Calculated properties

With GW (G0W0 from PBE), we obtain for O1-NiO2 [No. 164] (under biaxial strain of -0.5% in the (0001) plane) a calculated band gap Eg of 1.55 eV.

With PBE+D3(BJ), we obtain for ordered Sn0.75Ge0.25Se2 [No. 164] a calculated band gap Eg of 0.00 eV.

With HSE06@PBE, we obtain for cesium platinum carbide (Cs2PtC2) [No. 164] a calculated band gap Eg of 2.04 eV.

Calculations on tantalum tungsten oxide (TaW3O8) [No. 47] with revTPSS yield a calculated band gap Eg of 0.00 eV.

With PBEsol, we obtain for barium strontium hafnium oxide (BaSrHf2O6) [No. 123] (under biaxial strain of -1% in the (100) plane) a calculated band gap Eg of 3.56 eV.

With GW (G0W0 from PBE), we obtain for CuSbPCl [No. 156] (under biaxial strain of -2.25% in the (0001) plane) a calculated band gap Eg of 0.53 eV.

Calculations on layered hexagonal AlN [P63/mmc] with r²SCAN yield a calculated band gap Eg of 4.04 eV. Measurements on AlN (2H, P63mc) find a band gap of 6.2 eV (300 K).

With PBE, we obtain for lithium bismuth sulfide (LiBiS2) [No. 123] (under biaxial strain of +1.5% in the (001) plane) a calculated band gap Eg of 0.00 eV.

Calculations on SbI3Cl8 [No. 2] (uniaxially strained by +0.5% along [100]) with optB88-vdW yield a calculated band gap Eg of 0.86 eV.

With LDA, we obtain for rutile TiO2 a calculated band gap Eg of 1.80 eV. In the lab, TiO2 (P42/mnm) shows a band gap of 3.05 eV (rutile, crystalline).

Calculations on WZ InP (uniaxially strained by +3% along [0001]) with PBEsol yield a calculated band gap Eg of 0.42 eV. Experiment gives InP (P63mc) a band gap of 1.42 eV (nanostructure, 300 K, photoluminescence).

Calculations on a free-standing 2D crystal of Sn3Ge5S4Se4 (isotropic in-plane strain of +2%) with GLLB-SC yield a calculated band gap Eg of 1.60 eV.